Computed values

compound	symmetry	functional	computed direct band gap [eV]	expt.
yttrium nitride	No. 187	B3PW91	1.153	YN (Fm-3m): smallest direct gap 1.45 eV (powder, optical absorption edge)
CdSSeZn	No. 156	DFT-HSE06	1.667	Cd0.5Zn0.5S0.5Se0.5 (wurtzite, P63mc): band gap 2.45 eV (film, 300 K, optical transmission)